Computed values

Ag3In3Te4I4 (P-4, tetragonal) by HSE06 → calculated least direct gap 1.71 eV
LiTl3F4 (Cmm2, orthorhombic) by r2SCAN+rVV10 → calculated least direct gap 3.06 eV
Ba5Sb4 (Cmce, orthorhombic) by r2SCAN+rVV10 → calculated Kane energy of the transition across the least direct gap 0.01 eV, calculated height of the onset of absorption above the band gap 0.46 eV
CaRu2P2 (I4/mmm, tetragonal), wavelength: 633, thickness: 10 by r2SCAN, from the optical spectrum → plasma energy of the free electrons 4.20 eV
LaBe2N2 (P4/mbm, tetragonal) by r2SCAN → net magnetic moment 0.00 μB per atom
Sr3PbS4 (Pm-3m, cubic) by r2SCAN → density-of-states mass of the electrons 0.80 mₑ, electron mass in the lightest direction 0.24 mₑ, electron mass in the heaviest direction 0.24 mₑ, electrons' distance to the next band at their edge 0.00 eV, density-of-states mass of the holes 0.19 mₑ, hole mass in the lightest direction 0.21 mₑ
BaLa2CdO5 (I4/mcm) by r2SCAN → net magnetic moment 0.00 μB per atom
LaHg4In4Pb8 (I4/m, tetragonal) by r2SCAN → formation energy -0.06 eV per atom
Rb2AgPdCl5 (P4/mmm, tetragonal) by r2SCAN → hole mass in the heaviest direction 0.675 mₑ, holes' distance to the next band at their edge 0.82 eV, greatest mass of either carrier in any direction 0.68 mₑ, greater of the two carriers' density-of-states masses 0.98 mₑ
PdAg2Cd (I4/mmm, tetragonal) by PBEsol → calculated band gap 0.00 eV
K2Nb6HSe6 (P-3, trigonal) by a learned potential, which relaxed it where DFT didn't → volume, as a learned potential alone relaxes it 22.20 Å³ per atom, formation energy, as a learned potential alone relaxes it -0.814 eV per atom, energy above rivals, as a learned potential alone relaxes it 123 meV per atom
La3NiPd4 (P-6, hexagonal) by PBEsol with the coupling to phonons → Sommerfeld coefficient γ 11.21 mJ/(mol K²)
CaLaP (R3m, rhombohedral) by r2SCAN+rVV10 → density 3.46 g/cm³, cohesive energy 4.37 eV/atom
BiZnSeBr3 (P3m1, trigonal) by r2SCAN+rVV10 → hole mass in the heaviest direction 2.11 mₑ, density-of-states mass of the holes 4.02 mₑ, holes' distance to the next band at their edge 0.94 eV, holes' least distance to the next band, among the states near their edge 0.73 eV, mean hole mass within the layers 1.11 mₑ
tellurium dioxide (P3121, trigonal) by HSE06 → calculated band gap 3.73 eV [experiment: TeO2 (α, P41212): optical gap = 3.75 eV]
Ca2InN (Cmcm, orthorhombic) by r2SCAN+rVV10, from the Fermi surface → mean plasma frequency 2.80 eV
NaCaSb (P63/mmc, hexagonal) by r2SCAN → volume 28.3 Å³ per atom
Na2ZrBr6 (P-31m, trigonal) by r2SCAN+rVV10 → net magnetic moment 0.00 μB per atom
Li2BaGeS4 (I-42m) by r2SCAN → formation energy -1.46 eV per atom
Ca8As (P-3m1, trigonal) by r2SCAN → volume 42.2 Å³ per atom
TlSbP2Se6 (P21, monoclinic) by at 0 K, r2SCAN+rVV10 → largest clamped Pockels coefficient r 10.42 pm/V, clamped n³r in the best direction 243.2 pm/V, largest clamped n³r over the permittivity along the field 16.91 pm/V
thallium(I) orthovanadate (Imm2, orthorhombic) by HSE06 → calculated band gap 3.37 eV
YAs2O4Cl (Amm2, orthorhombic) by r2SCAN+rVV10 → volume 15.6 Å³ per atom
AgCd2AlSe4 (I-42m, tetragonal) by r2SCAN+rVV10 with independent particles and HSE06's gap, where absorption reaches 1 per μm → photon energy at which absorption reaches 1 per μm 1.99 eV
MgNbGe (Pnma, orthorhombic), element: Ge by a learned potential, harmonic, on a structure that the potential relaxed and DFT didn't → lowest optical phonon at Γ (negative if imaginary) by a learned potential 99 cm⁻¹, highest phonon at Γ without the LO shift by a learned potential 362 cm⁻¹, lowest phonon among the waves that double the cell (negative if imaginary) by a learned potential 56 cm⁻¹, most imaginary phonon (negative, or 0 if there is none) by a learned potential 0 cm⁻¹, top of the phonon spectrum by a learned potential 362 cm⁻¹, mean phonon frequency by a learned potential 207 cm⁻¹
TlNbCl6 (R-3, rhombohedral), temperature: 300, bands: hse06, carriers: holes, doping: 19 by r2SCAN's bands fitted to HSE06's (with spin-orbit coupling) → band gap of the bands used, in HSE06 with spin-orbit coupling 3.09 eV
Rh3Tl2Pb (P6/mmm) by PBEsol → formation energy -0.01 eV per atom
CuAl2P5 (Pmn21, orthorhombic) by r2SCAN → net magnetic moment 0.00 μB per atom
K2AuAs (Cmcm, orthorhombic) by DD-r2SCANH with spin-orbit coupling → calculated band gap 1.80 eV
TaNCl (P21/m, monoclinic) by r2SCAN → volume 18.2 Å³ per atom
Y3In3SnTe7 (R3, rhombohedral) by r2SCAN → formation energy -1.00 eV per atom
NaCl-type tin antimonide by PBEsol → volume 28.2 Å³ per atom [experiment: volume = 28.79 Å³/atom (diffraction)]